DFT results

Zr5Mn in Cmmm by r2SCAN -> ΔH_f 0.07 eV atom⁻¹
HgSbAs in I212121, (301) surface by r²SCAN+rVV10 -> surface energy per unit area 0.48 J/m^2
Ti4MoN4 in I4/m by r2SCAN -> ρ_calc 6.10 g/cm^3, energy relative to competing phases 98 meV atom⁻¹, cohesive energy per atom 6.46 eV atom⁻¹, DOS at the Fermi level 0.29 per eV per atom
(121) ZnZr6O surface in P-1 by r2SCAN -> surface energy per unit area 1.63 J/m^2
CuSbSe in Pnma by vdW-DF-cx -> volume 24.5 Å³ per atom
NdZnAsO in P4/nmm by HSE06 (remark: 4f levels left out) -> computed E_g 1.60 eV [lab value: band gap 1.9 eV (optical)]
CaFe5As3 in P21/m by r²SCAN+rVV10 -> volume 14.9 Å³ per atom [lab value: volume 14.78 Å³/atom (293 K, diffraction)]
CuMgAs in P4/nmm by r2SCAN (remark: the crystal is unstable) -> exothermicity of reaction with solid S 2.16 eV per S atom
Ta2BC in Pmmn by r2SCAN -> ΔH_f -0.78 eV atom⁻¹
NaPrTe2 in R-3m by r²SCAN+rVV10 -> shear modulus G 20 GPa, tensile modulus 49 GPa
Li2In(HPO4)(PO4) in P21, (111) surface by r2SCAN (remark: may be polar) -> surface energy per unit area 0.99 J/m^2
CuSbS in Pnma by r2SCAN -> volume 22.5 Å³ per atom